crystal & symmetry & theory & cell volume per atom [Å³ per atom] & measured \\
\hline
rock salt CNb & - & DFT (PBEsol) & 11.0 & volume = 11.16 Å³/atom (diffraction) \\
CuPdSbSn & P3m1, No. 156 & DFT (PBEsol) & 19.2 & - \\